Simulation summary

S$_4$SeZn$_5$(010) surface [No. 8], 3.8-Å-thick slab
functional: DFT (PBE)
computed direct band gap: 3.035 eV

titanium trisulfide [No. 11], ultrathin sheet, layer number N = 1
functional: HSE06 hybrid DFT
computed direct band gap: 1.141 eV
experiment: bulk TiS3 (P21/m): band gap = 1.3 eV

antimony(III) telluride [No. 166], ultrathin sheet, 2-layer
functional: HSE06 hybrid DFT
computed direct band gap: 0.659 eV

GaInS$_2$ [No. 160]
functional: r2SCAN+rVV10
computed direct band gap: 1.350 eV

AlGa$_5$P$_6$(010) surface [No. 8], 5.8-Å-thick slab
functional: HSE06@PBE
computed direct band gap: 1.235 eV

cadmium telluride, (110) slab, around 12 angstroms thick, outermost tellurium swapped out for selenium
functional: DFT (PBEsol)
computed direct band gap: 0.919 eV

GeSi$_2$Sn(11$\bar{2}$0) surface [No. 156], hydrogen-terminated film, 4.1 Å thick
functional: r2SCAN meta-GGA
computed direct band gap: 3.233 eV

As$_5$Ga$_3$In$_2$(11$\bar{2}$0) surface [No. 160], 6.2-Å-thick slab
functional: DFT (PBEsol)
computed direct band gap: 0.575 eV
experiment: Ga0.6In0.4As (alloy, F-43m): band gap = 0.9 eV (polycrystal, direct, n-type, extrapolated to 0 K, optical absorption)

boron phosphide [No. 187], ultrathin sheet, 3-layer
functional: optB86b-vdW
computed direct band gap: 0.846 eV
experiment: BP (F-43m): smallest direct gap = 4.25 eV (film, photo- and electroreflectance)

orthorhombic germanium monosulfide [No. 62], ultrathin sheet, 4-layer
functional: r2SCAN meta-GGA
computed direct band gap: 1.556 eV
experiment: bulk GeS (Pnma): smallest direct gap = 1.59 eV (single crystal, 295 K, photoreflectance)

monoclinic GaInO$_3$(100) surface, 12.7-Å-thick slab
functional: DFT (PBEsol)
computed direct band gap: 1.851 eV
experiment: bulk GaInO3 (β-Ga2O3 type, C2/m): band gap = 3.3 eV (approximate)

Ga$_2$SSe [No. 156], ultrathin sheet, 2-layer
functional: RPBE+D3
computed direct band gap: 1.902 eV

CuPt-ordered In2AsSb [R3m], (11-20) surface, 4.5 Å film
functional: r2SCAN+D3(BJ)
computed direct band gap: 1.797 eV
experiment: InAs0.50Sb0.50 (alloy, zinc blende, F-43m): band gap = 0.11 eV (film, 5 K, magneto-infrared transmission)

chalcopyrite AgGaSe2 [I-42d], (110) surface, 4.3 Å film
functional: HSE06@PBE
computed direct band gap: 3.308 eV
experiment: bulk AgGaSe2 (I-42d): band gap = 1.83 eV

Al$_3$GaN$_4$(010) surface [No. 8], 4.7-Å-thick slab
functional: HSE06@PBE
computed direct band gap: 2.971 eV
experiment: Al0.75Ga0.25N (alloy, wurtzite, P63mc): band gap = 5.25 eV (film, 300 K, deep-UV photoluminescence)

As$_2$Be$_2$Ca(11$\bar{2}$0) surface [No. 164], 3.9-Å-thick slab
functional: DFT (PBEsol)
computed direct band gap: 2.198 eV

BaS$_3$Se [No. 11]
functional: PBE+D3(BJ)
computed direct band gap: 0.842 eV

MgS$_3$Zn$_2$ [No. 156]
functional: HSE06 hybrid DFT
computed direct band gap: 3.611 eV

aluminum arsenide, (110) slab, around 10 angstroms thick, outermost arsenic swapped out for antimony
functional: PBE0@PBE
computed direct band gap: 2.300 eV

orthorhombic MgSiN2 [Pna21], (100) surface, 5.3 Å film
functional: DFT (PBEsol)
computed direct band gap: 2.426 eV
experiment: MgSiN2 (Pna21): smallest direct gap = 6.35 eV (film, optical transmittance)

alpha-V2O5 [Pmmn], sheet, 1 layer
functional: PBE+D3(BJ)
computed direct band gap: 2.325 eV
experiment: bulk V2O5 (Pmmn): smallest direct gap = 2.3 eV (powder, diffuse reflectance)

AlCu$_2$O$_4$Sc(010) surface [No. 12], 4.5-Å-thick slab
functional: DFT (PBEsol)
computed direct band gap: 1.806 eV

wurtzite GaAs [P63mc], (11-20) surface, 6.1 Å film
functional: HSE06@PBE
computed direct band gap: 1.986 eV
experiment: bulk GaAs (sphalerite, F-43m): band gap = 1.43 eV (at Γ)

InTe [R3m], sheet, 2 layers
functional: DFT-LDA
computed direct band gap: 0.974 eV
experiment: InTe (P63/mmc): band gap = 2.1 eV (film, 1 layer, scanning tunnelling spectroscopy)